First-principles data

* GaMgBr3 in Pnma, no. 62, neutral Ga-site vacancy (VGa): r2SCAN meta-GGA change of the net moment by a vacancy 1 μB
* MgAc2GeO6 in Cmc21, no. 36, Ru interstitial (Ru_i): r2SCAN, against HSE06's band edges defect's donor level, below the conduction-band bottom 1.86 eV, defect's deepest level, from the nearer band edge 2.28 eV
* Li4Ta3W4Re3N16 in Amm2, (210) surface: DFT (PBEsol) work function 4.07 eV
* Pt2Ta8C7(001) slab in P4/mmm, no. 123: r2SCAN meta-GGA surface energy 1.16 J/m²
* CuLiO2(101) slab in P21/c, no. 14: r2SCAN+U+rVV10 surface energy 1.19 J/m²
* MoSe2 in P-6m2: HSE06+D3 magnetic moment 0.00 μB per atom
* Ta3Ga2Si4 in Fddd, (001) surface: r2SCAN meta-GGA work function 4.01 eV
* WSi2 in C2/c, (041) surface: r2SCAN meta-GGA work function 4.96 eV; vs experiment: WSi2 (I4/mmm): work function 4.7 eV (approximate mid-value of reported values)
* PdZnSe2 in P42/mmc, no. 131: r2SCAN meta-GGA shear modulus 14 GPa, Young's modulus 38 GPa
* Al28MgO42 in R3, no. 146: r2SCAN meta-GGA calculated band gap 2.50 eV
* Lu3Ba4NaH6O6 in R-3, no. 148: r2SCAN meta-GGA volume 16.0 Å³ per atom
* Ir2BaP4(211) slab in I4/mmm, no. 139: r2SCAN meta-GGA work function 4.00 eV
* Cu4V3(001) slab in I4/mmm, no. 139: r2SCAN meta-GGA work function 3.82 eV
* TaNi4Zn in F-43m: r2SCAN meta-GGA volume 12.0 Å³ per atom
* La5Si4 in P41212: DFT (PBEsol) volume 26.9 Å³ per atom; vs experiment: volume 27.78 Å³/atom (diffraction)
* silver gallium telluride in P-4m2, no. 115: r2SCAN meta-GGA calculated least direct gap 0.07 eV; vs experiment: AgGaTe2 (chalcopyrite, I-42d): band gap 1.32 eV (300 K)